{"formula": "Ruddlesden-Popper Ba3Zr2S7", "sg": "No. 136", "observed": "volume = 26.32 Å³/atom (153 K, diffraction)", "xc": "r2SCAN+rVV10", "mean atomic volume [Å3/atom]": 26.6}